ordered Ta2CSi0.5Ge0.5 (P-6m2, #187) / HSE / lowest zone-center optical phonon frequency (negative if imaginary) 82.71 cm⁻¹
MgPtPdAu (Pmmm) / DFT-LDA / electronic DOS in a window of about ±0.2 eV centered on the Fermi energy 0.594 states/eV per atom / average Fermi velocity 4.773 10⁵ m/s
AlGa3N2P2 (P3m1) / HSE / calculated energy band gap 0.00 eV
LiYSTe (P3m1, #156) / HISS / elastic constant C13 24.21 GPa / elastic constant C33 60.06 GPa / elastic constant C44 10.99 GPa / νH 0.308 / longitudinal acoustic velocity (polycrystalline average) 4.106 km/s / aggregate shear-wave velocity VS 2.165 km/s
SrCoO6Cl (P312, #149) / MS2 / mh* (harmonic average over directions) 4.451 m0
CsBe4P3 (P4/mmm, #123), external pressure of 4 GPa / GGA-PBEsol (remark: doubtful) / mean clamped-ion dielectric constant 8.996 / n∞ (orientational average) 2.999
CdO (I4/m) / CAM-B3LYP / volume 19.3 A^3/atom [experiment: CdO (Fm-3m): volume = 12.95 Å³/atom (diffraction)]
CsScBiH (P3m1) / SG4 / volume 33.5 A^3/atom
In2AlNSb2 (P3m1, #156) / HSE12s / incompressibility 60 GPa
MgScNi4 (F-43m, #216) / PBEsol+DMFT / largest paramagnetic-state d-shell local moment at long times 0.099 μ_B / largest instantaneous d-shell magnetic moment 0.989 μ_B / quasiparticle mass renormalization 1.499
delafossite YCuO2 (R-3m, #166), (11-20) in-plane biaxial strain of +1% / vdW-DF3-opt1 / volume 15.3 A^3/atom
InGa2 (Fd-3m, #227) / r²SCAN / volume 21.0 A^3/atom